Q: What does PBE0@PBE give for the tetragonal GeSiO₄ (100) surface in P-42₁m, tetragonal (4.3 Å film)?
A: The theoretical direct gap E_g,dir is 5.827 eV.

Q: What does rev-vdW-DF2 give for a nanosheet of rhombohedral Sc₂SeTe₂ in R-3m, rhombohedral (1 layer)?
A: The theoretical direct gap E_g,dir is 0.966 eV.

Task: estimate the GGA-PBEsol result for LiCaN in Pnma.
Answer: theoretical direct gap E_g,dir 1.508 eV

Task: estimate the LAK result for the tetragonal silver(I,III) oxide (001) surface (11.5 Å film).
Answer: theoretical direct gap E_g,dir 0.486 eV

Q: What does r²SCAN give for Pb2SSe in R-3m?
A: The theoretical direct gap E_g,dir is 0.548 eV.
As measured, PbS0.5Se0.5 (alloy, Fm-3m) has a band gap of 0.33 eV (300 K).

Q: What does HSE06@PBE give for a nanosheet of monoclinic Hf₄Se₃S₅ in Cm, monoclinic (3 layers)?
A: The theoretical direct gap E_g,dir is 1.560 eV.

Task: estimate the GGA-PBEsol result for the rhombohedral lithium indium oxide (11-20) surface in R-3m, rhombohedral (4.8 Å film).
Answer: theoretical direct gap E_g,dir 1.381 eV

Q: What does HSE give for the beta-mercury sulfide (110) surface (8.3 Å film)?
A: The theoretical direct gap E_g,dir is 1.561 eV.
Experimentally, HgS (F-43m) has an optical gap of 0.54 eV (film, absorption edge from transmission and reflection).

Q: What does r2SCAN+D3(BJ) give for the rhombohedral gallium(III) sulfide (11-20) surface in R-3c, rhombohedral (6.2 Å film)?
A: The theoretical direct gap E_g,dir is 1.554 eV.
When bulk Ga2S3 (Cc) is measured, the band gap is 2.8 eV.

Q: What does HSE06@PBE give for the orthorhombic Zn₂CdS₃ (100) surface in Cmc2₁, orthorhombic (5.9 Å film)?
A: The theoretical direct gap E_g,dir is 3.678 eV.

Q: What does GLLB-SC give for the rhombohedral MgZnSe₂ (11-20) surface in R3m, rhombohedral (12.2 Å film)?
A: The theoretical direct gap E_g,dir is 3.792 eV.

Q: What does HSE06@PBE give for monoclinic MgZnCl₄ in C2/m, monoclinic?
A: The theoretical direct gap E_g,dir is 5.915 eV.